formula & space group & system & functional & result & measured \\
\hline
Sc2Se2Te & I-4m2 & - & SevenNet-0 (machine-learned potential) & lowest optical phonon at the zone centre (negative if imaginary) 41.31 cm⁻¹ & - \\
rhombohedral BiSbTe$_{3}$ & R3m & shear strain of +4.5% between the [11$\bar{2}$0] and [1$\bar{1}$00] directions & PBE+D3(BJ) & energy relative to the unstrained cell 6.119 meV/atom; shear stress 1.322 GPa & - \\
orthorhombic Ta$_{2}$SiGe & Pmm2 & - & PBE & transverse speed of sound in a polycrystal 2.137 km/s; elastic Debye temperature 281.1 K & - \\
orthorhombic Zr$_{4}$TiO$_{10}$ & Immm & - & SevenNet-l3i5 (machine-learned potential) & lowest optical phonon at the zone centre (negative if imaginary) -210.9 cm⁻¹ & - \\
VSnTe4 & P2/m & +2.25% shear strain between [100] and [010] & rVV10 & magnetic moment 0.00 μB per atom & - \\
monoclinic NaLiW$_{2}$O$_{4}$ & C2/m & +1.5% uniaxial strain parallel to [010] & PBEsol & density of states within about 0.2 eV of the Fermi level 0.130 states/eV per atom; uniaxial stress, positive in tension 5.422 GPa & - \\
hexagonal InGaS$_{2}$ & P$\bar{6}$m2 & +3% isotropic strain within the (0001) plane & optB88-vdW & volume 25.7 Å³ per atom & - \\
tetragonal strontium hydride chloride (SrHCl) & P4/nmm & - & RPBE & volume 21.2 Å³ per atom & volume = 19.55 Å³/atom (diffraction) \\
2H-zinc(II) selenide & - & - & GW (G₀W₀@PBE) & theoretical smallest direct gap 2.338 eV & band gap = 2.83 eV (wurtzite, 300 K) \\
rhombohedral dichromium tritelluride (Cr$_{2}$Te$_{3}$) & R$\bar{3}$ & -1% isotropic strain within the (11$\bar{2}$0) plane & PBEsol & theoretical band gap 0.00 eV & - \\
hexagonal Ti$_{2}$CS & P6$_{3}$/mmc & 4 GPa & LDA & volume 11.6 Å³ per atom & Ti2CS (P63/mmc) at ambient pressure: volume = 12.49 Å³/atom (diffraction) \\
orthorhombic K$_{3}$RbSeTe$_{4}$ & Ima2 & - & PBE0 & theoretical band gap 1.84 eV & - \\